DFT results

GdF3 (Fm-3m) by hybrid DFT (HSE06) → theoretical band gap 7.83 eV; vs experiment: GdF3 (Pnma): band gap = 11.0 eV (film)
half-Heusler SnNiZr by hybrid DFT (HSE06) → theoretical band gap 0.59 eV; vs experiment: band gap = 0.45 eV (half-Heusler, single crystal, optical reflectivity with Kramers-Kronig analysis)